Benchmark for KBa2P5O15 (Pc)

Volume: lab: 14.83 Å³/atom (diffraction) | calculated: DFT-r2SCAN 14.91 Å³/atom